Computed values

KIrS2, (11-20) film, about 11 Å thick (on the ordered crystal's own axes), with Cs for the outermost K by r2SCAN meta-GGA → IP 2.6 eV
monoclinic Hg1 S3 Zn2 (P2_1), (1 1 0) face, slab thickness = 11.4 Å by DFT-LDA → IP 6.0 eV
orthorhombic As2 Ga1 K2 Li1 (Cmce), (1 1 0) face, slab thickness = 4.8 Å by DFT (PBEsol) → IP 3.1 eV
orthorhombic ordered LaP0.8As0.2 (Immm), (1 0 0) face, slab thickness = 8.5 Å by r2SCAN+SOC → IP 3.5 eV
cubic As1 Ir1 Te1 (P2_13), (0 0 1) face, slab thickness = 12.3 Å by BLYP → IP 4.5 eV
rhombohedral Bi1 I1 Sr2 (R-3m), (11-20) face, slab thickness = 7.3 Å by DFT (PBEsol) → IP 3.5 eV
SrTiO3 (R-3), (11-20) surface, 8.0 Å film by r2SCAN meta-GGA → IP 6.1 eV [expt.: SrTiO3 (cubic perovskite, Pm-3m): ionisation energy = 7.5 eV ((001) face, photoelectron spectroscopy)]
RaCd2Sb2 (P-3m1), (10-11) surface, 11.1 Å film by HISS+SOC → IP 3.9 eV
rhombohedral Fe1 La2 O6 Sn1 (R-3), (11-20) face, slab thickness = 11.6 Å by r2SCAN+rVV10 (remark: not the ground state) → IP 5.1 eV
orthorhombic arsenic dioxide (Pnma), two-dimensional crystal, 2-layer by rev-vdW-DF2 → IP 8.8 eV
Se4 Sn1 Zr1, two-dimensional crystal by HSEsol → IP 6.4 eV
rhombohedral ordered Cd0.2Hg0.6Zn0.2Te (R3m), (11-20) face, slab thickness = 4.5 Å by r2SCAN+D3(BJ) → IP 5.4 eV
half-Heusler TiIrAs, (1 1 0) face, slab thickness = 6.2 Å by HSE06 hybrid DFT → IP 4.3 eV
monoclinic Ag1 Se3 Sr1 Y1 (P2_1/m), (0 0 1) face, slab thickness = 8.9 Å by HSE06 hybrid DFT → IP 5.6 eV
monoclinic strontium zirconium trioxide (C2/c), (0 0 1) face, slab thickness = 11.1 Å by rSCAN → IP 5.6 eV
As2 Cs2 Ga2 O1, thin film exposing the (110) face, ca. 8 Å thick, in the ordered crystal's own setting, outermost Cs sites occupied by Tl by DFT-LDA → IP 4.8 eV